Q: What does PBEsol give for Cu2MnSiSe4 (Pmn21)?
A: The largest on-site spin moment is 4.133 μB.

Task: estimate the LDA result for LiZrIrSi (No. 216).
Answer: formation enthalpy -0.9 eV atom⁻¹

Q: What does TASK give for monoclinic niobium(IV) telluride?
A: The calculated VBM–CBM gap is 0.0 eV.
Measurements on it find a band gap of 0 eV (a metal, no gap).

Task: estimate the PBEsol result for Hf<sub>3</sub>Cr<sub>2</sub>In<sub>3</sub> (No. 71) (remark: not the ground state).
Answer: longitudinal sound velocity v<sub>l</sub> (polycrystalline) 4.013 km s⁻¹, polycrystalline shear wave velocity 2.102 km s⁻¹ and θ<sub>D</sub> from elastic constants 263.6 K

Q: What does r2SCAN+D3(BJ) give for C<sub>6</sub>N<sub>6</sub>O<sub>3</sub> (No. 14) (external pressure of 6 GPa)?
A: The minimum optical phonon frequency ω<sub>min</sub> at the Γ point (imaginary modes negative) is 26.43 cm^-1.

Q: What does r2SCAN-L give for Au5Si3 (P4/mmm)?
A: The DOS near E<sub>F</sub> (about ±0.2 eV) is 0.297 states/eV per atom.

Q: What does MS1 give for TaPd<sub>4</sub>Au<sub>3</sub> (No. 139)?
A: The calculated VBM–CBM gap is 0.0 eV.

Task: estimate the PBEsol result for VRhAuZn (No. 119).
Answer: formation enthalpy -0.2 eV atom⁻¹

Task: estimate the HISS result for C<sub>5</sub>H<sub>5</sub>BrClN (No. 29) (external pressure of 0.5 GPa).
Answer: calculated smallest valence-to-conduction band gap at the same k-point 4.581 eV

Q: What does PBEsol give for MgMn<sub>2</sub>C (No. 160)?
A: The DOS near E<sub>F</sub> (about ±0.2 eV) is 0.644 states/eV per atom, the average band velocity magnitude at E<sub>F</sub> is 2.006 10⁵ m/s, the spin polarization near E<sub>F</sub> is -3.89 %, the shear modulus (VRH average) is 72.62 GPa, the Hill Young's modulus E<sub>H</sub> is 173.0 GPa and the elastic tensor component C<sub>11</sub> is 183.8 GPa.

Task: estimate the SCAN result for Fe<sub>7</sub>InN<sub>2</sub> (No. 123) (remark: doubtful).
Answer: volume 11 Å³/atom

Task: estimate the r2SCAN+D3(BJ) result for beta-divanadium pentoxide ((001)-plane biaxial strain: +2%).
Answer: longest V bond length in the first coordination shell 1.886 angstrom and (001) out-of-plane strain -2.135 %

Q: What does PET-OMat-S (machine-learned potential) give for lutetium sesquisulfide (No. 62) (-2% uniaxial strain parallel to [001])?
A: The volume is 20 Å³/atom.

Q: What does PBEsol give for CsLaSn<sub>2</sub>O<sub>6</sub> (No. 123)?
A: The formation enthalpy is -2.2 eV atom⁻¹.

Q: What does PBEsol+SOC give for cubic GdLa6Se8 (Fm-3m)?
A: The magnetization M is 0.4 μ_B/atom.

Task: estimate the MACE-MPA-0 (machine-learned potential) result for Pd<sub>4</sub>NiCuSn<sub>2</sub> (No. 47) (+1.5% shear deformation between [010] and [001]).
Answer: minimum optical phonon frequency ω<sub>min</sub> at the Γ point (imaginary modes negative) 75.68 cm^-1

Task: estimate the SCAN result for W<sub>2</sub>Cr<sub>3</sub>N<sub>5</sub> (No. 187).
Answer: DOS near E<sub>F</sub> (about ±0.2 eV) 0.812 states/eV per atom

Task: estimate the r2SCAN result for NaYCo<sub>4</sub>O<sub>8</sub> (No. 216) ((001)-plane biaxial strain: -3%).
Answer: volumetric mass density 5.482 g/cm^3, avg. NN distance r<sub>NN</sub> 1.942 angstrom, d<sub>min</sub>(Y–first shell) 2.096 angstrom, longest Y bond length in the first coordination shell 2.096 angstrom and (001) out-of-plane strain 4.597 %

Q: What does r2SCAN give for Hg3ZnSe4 (Amm2) (+0.5% biaxial strain in the (100) plane)?
A: The strain energy is 0.324 meV per atom and the mean in-plane normal stress in the tension-positive convention is 0.404 GPa.

Q: What does HSE06 give for Mg<sub>2</sub>AlSi<sub>2</sub> (No. 71) (+0.8% uniaxial strain parallel to [010])?
A: The calculated VBM–CBM gap is 0.0 eV.

Q: What does r2SCAN+D3(BJ) give for ZnAs2Te (R3m) (+0.5% biaxial strain in the (0001) plane) (remark: doubtful)?
A: The effective mass of electrons is 0.23 m₀.

Q: What does MACE-MPA-0 (machine-learned potential) give for TiPdSi (No. 62)?
A: The B<sub>0</sub> is 162 GPa.

Task: estimate the r2SCAN result for Pt2PdFe9 (P4/mmm).
Answer: DOS near E<sub>F</sub> (about ±0.4 eV) 0.862 states/eV per atom, spin polarization near E<sub>F</sub> -68.69 % and largest on-site spin moment 2.974 μB

Q: What does PBEsol give for AlBN<sub>2</sub> (No. 115) ((110)-plane biaxial strain: +3%)?
A: The calculated smallest valence-to-conduction band gap at the same k-point is 2.994 eV.

Task: estimate the PBEsol result for Cs3YF6 (Fm-3m) (remark: doubtful).
Answer: m<sub>h</sub>* (harmonic average over directions) 1.324 m₀

Q: What does PBEsol+DMFT give for C15 TaV2 (Fd-3m)?
A: The largest local d moment surviving at long times in the paramagnet is 0.202 μB, the instantaneous d-shell moment (maximum over sites) is 1.869 μB and the quasiparticle mass enhancement 1/Z is 1.164.

Task: estimate the LDA result for PbCdSe<sub>2</sub> (No. 186) (-4.5% uniaxial strain parallel to [11-20]).
Answer: effective mass of electrons 0.24 m₀

Q: What does LDA give for Cd<sub>2</sub>Pb<sub>3</sub>SnS<sub>6</sub> (No. 156)?
A: The m<sub>h</sub>* (harmonic average over directions) is 0.231 m₀.

Q: What does PBEsol give for PuNTe (No. 129) ((001)-plane biaxial strain: +3%)?
A: The magnetization M is 1.2 μ_B/atom.

Q: What does PBEsol+D3 give for Ga<sub>8</sub>TeSe<sub>4</sub>S<sub>3</sub> (No. 156) (remark: doubtful: it includes the strain energy of another functional's geometry)?
A: The formation enthalpy is -0.6 eV atom⁻¹.

Q: What does PBEsol give for Na<sub>2</sub>SrBe<sub>2</sub>F<sub>8</sub> (No. 166)?
A: The formation enthalpy is -3.3 eV atom⁻¹.

Task: estimate the TASK result for CsBrF6 (R-3m).
Answer: calculated smallest valence-to-conduction band gap at the same k-point 4.867 eV